Calculated properties

| crystal | space group | theory | result | expt. |
|---|---|---|---|---|
| SrGa2S4 | I-4 | HSE06 hybrid DFT | calculated least direct gap 4.02 eV | - |
| ZrSe$_2$S | P2$_1$/m | HSE06 hybrid DFT | calculated least direct gap 1.39 eV | - |
| CaGeN$_2$ | Pna2$_1$ | DFT-LDA | calculated least direct gap 3.20 eV | - |
| CdCl2 | R-3m | HSE06+D3 | calculated least direct gap 5.12 eV; density 4.16 g/cm³ | band gap 6.4 eV (single crystal, near-normal-incidence reflectance), density 4.05 g/cm³ (hexagonal) |